First-principles data

Sr2CaCu2 (P4/mbm), neutral Cu vacancy, 30-atom cell / DFT (r2SCAN) / mean radial displacement of the defect's first coordination shell (positive outward) 0.258 Å / displacement d_max of the most displaced host atom 0.258 Å
antiferrodistortive TiSrO₃, Zr substituting for Sr (Zr_{Sr}), 1/8 substitution / hybrid DFT (HSE06) / calculated max. energy gap near E_F 3.907 eV / calculated energy gap between occupied and unoccupied states 0.000 eV [experiment: undoped TiSrO3 (perovskite, I4/mcm): band gap 3.26 eV (single crystal, 3 K, optical absorption)]